Calculated properties

Within PBEsol, TaAg (space group P4/nmm) is found to have a volume of 17 Å³ per atom.
Experimentally, unstrained ZnS (P63mc) has a volume of 19.81 Å³/atom (diffraction). wurtzite ZnS (space group P63mc) (+2% biaxial strain in the (0001) plane) was studied in Stillinger-Weber (force field), where its volume equals 20 Å³ per atom.
In the lab, unstrained Ag (P63/mmc) shows a volume of 18.04 Å³/atom (diffraction). Within EAM (force field), 4H hexagonal metallic silver (-1.2% biaxial strain in the (0001) plane) is found to have a volume of 17 Å³ per atom.
chalcopyrite magnesium silicon nitride (space group I4̄2d) was studied in r2SCAN+D3(BJ), where its volume equals 10 Å³ per atom.
W₅MoN₆ (space group Imm2) (+4.5% biaxial strain in the (001) plane) was studied in r²SCAN, where its volume equals 11 Å³ per atom.
Within PBEsol, Hf₄CN₂ (space group Cmme) is found to have a volume of 13 Å³ per atom.
Measurements on AlN (P63mc) find a volume of 10.43 Å³/atom (diffraction). aluminium nitride (AlN) (space group F4̄3m) was studied in LDA, where its volume equals 10 Å³ per atom.
Within PBE+D3(BJ), AlB3N4 (space group Imm2) is found to have a volume of 10 Å³ per atom.
CdMnSeTe (space group Cm) (-1.5% biaxial strain in the (001) plane) was studied in SevenNet-l3i5 (machine-learned potential), where its volume equals 30 Å³ per atom.
Within PBEsol, InGaAl₂O₆ (space group R3) is found to have a volume of 10 Å³ per atom.
BaCd₂CSe (space group P3m1) was studied in PBE, where its volume equals 24 Å³ per atom.
Within PBEsol, Cs₂AgScCl₆ (space group P4/mmm) (+0.75% biaxial strain in the (001) plane) is found to have a volume of 29 Å³ per atom.
Experimentally, AlSb (F-43m) has a volume of 28.86 Å³/atom (diffraction). Within PBEsol, B3 aluminium antimonide is found to have a volume of 29 Å³ per atom.
Within PW91, Au₄MgGe (space group P6̄m2) is found to have a volume of 18 Å³ per atom.
Within PW91, In₂GaAlO₆ (space group P6̄m2) is found to have a volume of 12 Å³ per atom.
Within PET-MAD-S 1.6 (machine-learned potential), Hf₃ZrO₈ (space group P2/m) (at 3 GPa) is found to have a volume of 12 Å³ per atom.
Within PBE+U, Na₄Cr₆TlO₁₂ (space group P1̄) is found to have a volume of 12 Å³ per atom.
In experiments on ZrAs (P63/mmc), the volume is 20.16 Å³/atom (diffraction). Within revPBE, TiP-type zirconium monoarsenide (space group P6₃/mmc) is found to have a volume of 21 Å³ per atom.
W₃NbO₈ (space group P2/m) was studied in r²SCAN, where its volume equals 11 Å³ per atom.
Within PBE+D3(BJ), GaSBr (space group Pmmn) (-2.4% uniaxial strain along [010]) is found to have a volume of 23 Å³ per atom.
Hg₄S₂TeSe (space group P4̄m2) was studied in Stillinger-Weber (force field), where its volume equals 28 Å³ per atom.
NbSeTe (space group P6̄m2) (P-6m2 order with 30% unlike pairs) was studied in PBE+D3(BJ), where its volume equals 23 Å³ per atom.
Within PET-OMat-S (machine-learned potential), SnSi₂O₆ (space group C2) (at 6 GPa) is found to have a volume of 13 Å³ per atom.
Experiment gives CsPbBr3 (Pnma) a volume of 39.66 Å³/atom (293 K, diffraction). CsPbBr3 (space group I4/mcm) was studied in PBEsol, where its volume equals 39 Å³ per atom.